DFT results

HSE06 gives Rb$_{3}$MgH$_{5}$ (I4/mcm) a calculated band gap of 4.0 eV.
r²SCAN+D4 gives Bi$_{2}$Ge$_{2}$Se$_{5}$ (P-3m1) a calculated band gap of 0.7 eV.
As measured, ZnGeAs2 (I-42d) has a band gap of 1.15 eV (chalcopyrite, at Γ). HSE06 gives chalcopyrite ZnGeAs2 (I-42d) a calculated band gap of 1.0 eV.
r²SCAN+U predicts that Li$_{3}$V$_{5}$O$_{8}$ (P2/m) has a calculated band gap of 0.1 eV.
DD-RSH-CAM with spin-orbit coupling predicts that CuPN$_{2}$ (I-42d) has a calculated band gap of 4.1 eV.
r²SCAN+rVV10 predicts that RbYTe$_{2}$ (P-3m1) has a calculated band gap of 1.7 eV.
HSEsol predicts that Cs2PbF6 (Amm2) has a calculated band gap of 4.4 eV.
HSE06 gives Cs$_{2}$CeAt$_{6}$ (C2/m) a calculated band gap of 1.5 eV.
DD-r²SCANH with spin-orbit coupling predicts that cubic Rb$_{2}$GeF$_{6}$ has a calculated band gap of 13.1 eV.
HSE06 gives Tl2PdI2Cl4 (I4/mmm, No. 139) a calculated band gap of 1.0 eV.
r²SCAN gives RbLi2ScF6 (R-3c, No. 167) a calculated band gap of 7.7 eV.
Experimentally, YHO (fcc) has an optical gap of 3.6 eV (film, direct allowed transitions, approximate value). HSE06 predicts that YHO (Pnma) has a calculated band gap of 4.0 eV.
r²SCAN predicts that Ta$_{3}$S$_{2}$ (Aem2) has a calculated band gap of 0.0 eV.
DD-r²SCANH gives ScB2CO6 (P1) a calculated band gap of 6.6 eV.
r²SCAN+U predicts that LiSrLa$_{3}$FeO$_{8}$ (Amm2) has a calculated band gap of 1.9 eV.
HSE06 gives tetragonal SrC$_{2}$ a calculated band gap of 3.0 eV.
HSE06 predicts that Ca3PtI4 (P-3m1) has a calculated band gap of 2.0 eV.
HSE06 gives CeTaO4 (Cmc21) a calculated band gap of 3.0 eV.
In experiments on AgI (P63mc), the band gap is 2.8 eV. r²SCAN+D4 predicts that AgI (R3m) has a calculated band gap of 1.6 eV.
HSE06 gives LiZnHB$_{2}$O$_{5}$ (P1) a calculated band gap of 6.0 eV.
HSE06 gives Ba$_{2}$BiAcO$_{6}$ (Fm-3m) a calculated band gap of 3.6 eV.
PBE gives Mg2As2O5 (C2/c) a calculated band gap of 4.0 eV.
r²SCAN gives Pt$_{3}$Al (Pm-3m) a calculated band gap of 0.0 eV.
Experiment gives AgInS2 (chalcopyrite, I-42d) a band gap of 1.9 eV. HSE06 gives AgInS$_{2}$ (R-3m) a calculated band gap of 0.9 eV.
r²SCANh predicts that Li$_{3}$SbS$_{4}$ (I-42m) has a calculated band gap of 3.3 eV.
r²SCAN+U gives SrGdCoO4 (I4mm) a calculated band gap of 2.1 eV.
HSE06 predicts that GaSbO$_{4}$ (I4$_{1}$md) has a calculated band gap of 2.8 eV.
When Li2CdSiS4 (Pmn21) is measured, the band gap is 3.76 eV. DD-r²SCANH with spin-orbit coupling predicts that wurtz-stannite Li$_{2}$CdSiS$_{4}$ has a calculated band gap of 4.8 eV.
In the lab, CaZn2N2 (crystalline CaZn2N2, P-3m1) shows a band gap of 1.9 eV (powder, 300 K, optical absorption). DD-RSH-CAM with spin-orbit coupling gives CaZn2N2 (P63/mmc) a calculated band gap of 1.8 eV.
r²SCAN+rVV10 predicts that ClO$_{2}$F (Cc) has a calculated band gap of 3.9 eV.
HSE06 gives Pb$_{3}$H$_{2}$S$_{3}$Br$_{2}$ (Cm) a calculated band gap of 1.5 eV.
HSE06 gives Ca2H(BH4)3 (C2) a calculated band gap of 5.3 eV.